Simulation summary

GGA-PBEsol predicts that a neutral Cu interstitial in Cs2KTiF6 [Fm-3m] (30-atom cell) has an electronic density of states near the Fermi level (within about 0.4 eV) of 0.346 states/eV per atom and a maximum local spin moment of 0.626 μ_B.

GGA-PBEsol gives Ag at the In position (AgIn) (next to 4 Au, 3 Sb and 3 Sn) in monoclinic SnIn₃Au₄Sb₄ [Cm] (1/9 substitution) an electronic density of states near the Fermi level (within about 0.4 eV) of 0.356 states/eV per atom.

GGA-PBEsol predicts that rock salt VN has an electronic density of states near the Fermi level (within about 0.4 eV) of 0.837 states/eV per atom, a G_VRH of 179.2 GPa, a Young's modulus (Voigt–Reuss–Hill average) of 458.3 GPa, an elastic stiffness coefficient c11 of 701.9 GPa, an elastic stiffness coefficient c12 of 167.1 GPa and an elastic stiffness coefficient c44 of 136.4 GPa. In the lab, it shows a shear modulus of 142 GPa (NaCl type) and a Young's modulus of 380 GPa (cubic, 298 K). In the lab, VN (Fm-3m) shows a C12 of 135 GPa (film, line-focus acoustic microscopy) and a C44 of 133 GPa (film, line-focus acoustic microscopy). In the lab, VN (cubic, Fm-3m) shows a C11 of 530 GPa (epitaxial single-crystal film on MgO(001), 1.2 um thick, SAW velocity directional variation).

LDA gives InGa5Sb3Bi2As [Pmm2] an electronic density of states near the Fermi level (within about 0.4 eV) of 0.074 states/eV per atom.

GGA-PBEsol gives a neutral Sn antisite on the Ca site (SnCa) (site 2 of 2) in tetragonal Sn₁₂LaCa₃ [P4/mmm] (32-atom supercell) an electronic density of states near the Fermi level (within about 0.4 eV) of 0.460 states/eV per atom.

optB86b-vdW gives a neutral Al vacancy (VAl) in cubic AlMoWTi [F-43m] (32-atom supercell) an electronic density of states near the Fermi level (within about 0.4 eV) of 0.728 states/eV per atom.

r²SCAN gives monoclinic Al₈PtCo₅ [P2/m] an electronic density of states near the Fermi level (within about 0.4 eV) of 0.558 states/eV per atom and a ΔE_mix vs. R-3m Pt₃Al₄ and R-3m Co₃Al₄ of 11.00 meV per atom.

r²SCAN gives a neutral Ni antisite on the In site (NiIn) in tetragonal InAu₂Ni [P4/mmm] (32-atom supercell) an electronic density of states near the Fermi level (within about 0.4 eV) of 0.500 states/eV per atom.

GGA-PBEsol predicts that Cu3Au-type Ir₃Hf has an electronic density of states near the Fermi level (within about 0.4 eV) of 0.731 states/eV per atom, a G_VRH of 168.6 GPa, a Young's modulus (Voigt–Reuss–Hill average) of 428.4 GPa, an elastic stiffness coefficient c11 of 452.7 GPa, an elastic stiffness coefficient c12 of 240.6 GPa and an elastic stiffness coefficient c44 of 230.0 GPa.

r2SCAN+SOC predicts that HfRh4Zn2Si [P4/mmm] has an electronic density of states near the Fermi level (within about 0.4 eV) of 0.233 states/eV per atom.

HISS gives Hg at the Zn position (HgZn) in tetragonal Zn₂Ni₆N [P4/mmm] (1/8 substitution) an electronic density of states near the Fermi level (within about 0.4 eV) of 0.385 states/eV per atom.

r2SCAN+SOC predicts that Ni at the Co position (NiCo) (6-fold site) in cubic Co₇Hf₄Ge₆ [Im-3m] (7.14% Ni substitution) has an electronic density of states near the Fermi level (within about 0.4 eV) of 0.511 states/eV per atom.

r2SCAN+rVV10 gives Fe2Co [P-6m2] an electronic density of states near the Fermi level (within about 0.4 eV) of 1.545 states/eV per atom.

HSE12s gives orthorhombic In₂Ag₂Ba [Cmme] an electronic density of states near the Fermi level (within about 0.4 eV) of 0.552 states/eV per atom.

GGA-PBEsol predicts that Bi substituting for Sn in Hf3C2Sn [P63/mmc] (1 in 6) has an electronic density of states near the Fermi level (within about 0.4 eV) of 0.257 states/eV per atom.

rMS-RPBEl predicts that a neutral Ag antisite on the Au site (AgAu) (site 2 of 2) in tetragonal ZnAgAu₂Sc₂Mg₂ [P-4m2] (32-atom supercell) has an electronic density of states near the Fermi level (within about 0.4 eV) of 0.504 states/eV per atom.

GGA-PBEsol gives a neutral P antisite on the Pd site (PPd) (4-fold site) in monoclinic Pd₄La₂P₃ [C2] (36-atom supercell) an electronic density of states near the Fermi level (within about 0.4 eV) of 0.320 states/eV per atom.

HISS predicts that orthorhombic Zn₅Au₆Mg [Immm] has an electronic density of states near the Fermi level (within about 0.4 eV) of 0.189 states/eV per atom.

MS-PBEl gives TiNbAl4 [Pm] an electronic density of states near the Fermi level (within about 0.4 eV) of 0.418 states/eV per atom.

BEEF-vdW gives a neutral Ge vacancy (VGe) in tetragonal Pd₉Ti₂Ge [P4/mmm] (48-atom supercell) an electronic density of states near the Fermi level (within about 0.4 eV) of 0.456 states/eV per atom.

optB88-vdW gives a neutral Pd vacancy (VPd) in tetragonal Ga₂PdIrLa [P4/nmm] (30-atom supercell) an electronic density of states near the Fermi level (within about 0.4 eV) of 0.670 states/eV per atom.

r2SCAN-L predicts that orthorhombic AgCuP₂Se₂ [Pmc2₁] has an electronic density of states near the Fermi level (within about 0.4 eV) of 0.169 states/eV per atom.

r2SCAN+D3(BJ)-ATM gives Ag at the Rh position (AgRh) in cubic InCuPdRh [F-43m] (1/8 substitution) an electronic density of states near the Fermi level (within about 0.4 eV) of 0.292 states/eV per atom.

r2SCAN+SOC gives a neutral La vacancy (VLa) in tetragonal ZnLa₂Ca [P4/mmm] (32-atom supercell) an electronic density of states near the Fermi level (within about 0.4 eV) of 1.098 states/eV per atom.